Simulation summary

MACE-MPA-0 (machine-learned potential) run on cubic intermetallic ScNiBi in F-43m, on the lattice of ScNiSb finished: longitudinal wave velocity of the polycrystalline aggregate = 4.914 km s⁻¹, isotropic aggregate VS = 2.609 km s⁻¹, Debye characteristic temperature from elastic data = 325.2 K
DFT (PBEsol) run on Ga3N2P in P3m1 finished: atomic volume = 14 Å3/atom
DFT (PBEsol) run on zinc-blende BeSe in F-43m, +2% uniaxial strain along [110] finished: minimum optical phonon frequency ω_min at the Γ point (imaginary modes negative) = 492.7 cm-1, average ε∞ = 6.112, n_avg (long-wavelength limit, mean over directions) = 2.472; vs experimental value: unstrained BeSe (F-43m): electronic permittivity 6.1
DFT (PBEsol) run on orthorhombic TiTaGe2 (titanium tantalum germanide) in Pmm2, +2% biaxial strain in the (100) plane, other dimensions held finished: electronic density of states near the Fermi level (within about 0.2 eV) = 0.463 states/eV per atom, ⟨vF⟩ = 5.645 10⁵ m/s, mean in-plane stress (negative in compression) = 6.686 GPa
DFT (PBEsol) run on spinel Sc2CdS4 finished: enthalpy of formation = -1.6 eV/atom
AM05 run on hexagonal CaPbP (calcium lead phosphide) in P-6m2 finished: electronic density of states near the Fermi level (within about 0.2 eV) = 0.409 states/eV per atom, ⟨vF⟩ = 6.245 10⁵ m/s
PBE+D3(BJ) run on rhombohedral MgI2 (magnesium iodide) in R-3m, -1.6% biaxial strain in the (0001) plane finished: atomic volume = 33 Å3/atom; vs experimental value: unstrained MgI2 (P-3m1): volume 34.18 Å³/atom (150 K, diffraction)
MACE-MPA-0 (machine-learned potential) run on orthorhombic Fe2SeS in Pmc21 finished: atomic volume = 14 Å3/atom